Computed values

Experiment gives Ga2NiO4 (alloy, Fd-3m) a band gap of 3.8 eV (film, spectroscopic ellipsometry).
Task: estimate the HSE06 result for Ga2NiO4 [P-3m1] (remark: doubtful).
Answer: calculated bandgap 1.09 eV

Task: estimate the MACE-MPA-0 (machine-learned potential) result for V3Nb2HfN6 [P312].
Answer: bulk modulus 275 GPa

Task: estimate the PBEsol result for AlCsSeS [Ama2].
Answer: bulk modulus 15 GPa

Q: What does SevenNet-l3i5 (machine-learned potential) give for SnAlAuS4 [I-4]?
A: The atomic volume is 24.4 A^3/atom.

Task: estimate the MN15 result for ZnAg2GeS3Te [Cm].
Answer: atomic volume 23.0 A^3/atom

In the lab, unstrained PbSe (Fm-3m) shows a density of 8.15 g/cm³ (300 K).
Q: What does PBEsol give for rock-salt PbSe [Fm-3m] (+1.2% biaxial strain in the (110) plane)?
A: The calculated density is 8.238 g cm⁻³, the average nearest-neighbor distance is 3.057 Å, the shortest center-to-vertex distance in the Se coordination polyhedron is 3.057 Å, the d_max from Se to its first coordination shell is 3.088 Å and the out-of-plane strain ε⊥ for the (110) orientation is -0.877 %.

Q: What does WC give for ZnCuTiMg [F-43m] (P = 5 GPa)?
A: The DOS near EF (about ±0.2 eV) is 0.518 states/eV per atom and the average vF is 4.201 10⁵ m/s.

Task: estimate the SevenNet-0 (machine-learned potential) result for Mo5V3 [P4/mmm] (biaxially strained by -1.5% in the (001) plane, cell otherwise fixed).
Answer: frequency of the lowest Γ-point optical mode (negative values denote imaginary frequencies) 47.44 cm-1

Q: What does PBEsol give for TiSiO4 [Cmmm] (+3% shear strain between [010] and [001]) (remark: without LO-TO splitting)?
A: The highest phonon wavenumber at q = 0 (without LO–TO splitting) is 849 cm-1.

Q: What does optB86b-vdW give for NiZn [R-3m]?
A: The DOS near EF (about ±0.2 eV) is 0.711 states/eV per atom.

Q: What does EAM (force field) give for L12 Co3Ta?
A: The highest Gamma-point phonon wavenumber of the calculated cell is 285.2 cm-1.

Q: What does PBEsol give for NiRh2Zn3 [P4/mmm] (on the lattice of NiAu2Zn3)?
A: The DOS near EF (about ±0.2 eV) is 0.600 states/eV per atom, the Drude ħω_p (c-axis component) is 4.362 eV, the bulk resistivity × MFP, directional mean is 11.09 10⁻¹⁶ Ω m², the product of resistivity and electron mean free path in the ab plane is 9.915 10⁻¹⁶ Ω m² and the bulk resistivity × MFP, c direction is 14.55 10⁻¹⁶ Ω m².

As measured, unstrained SrGa4O7 (C2/c) has a volume of 14.11 Å³/atom (diffraction).
Task: estimate the PBEsol result for SrGa4O7 [C2/c] (+1.6% uniaxial strain along [001]).
Answer: atomic volume 14.3 A^3/atom

Q: What does LDA give for AuNaTe [F-43m] (remark: without LO-TO splitting)?
A: The highest phonon wavenumber at q = 0 (without LO–TO splitting) is 192 cm-1.

Q: What does r²SCAN give for ordered Y2In0.5Al0.5 [P-6m2]?
A: The frequency of the lowest Γ-point optical mode (negative values denote imaginary frequencies) is 71.51 cm-1.

Task: estimate the LDA+U result for VClBr3 [Pmn2_1] (P = 4 GPa).
Answer: maximum atom-resolved spin moment 1.070 μB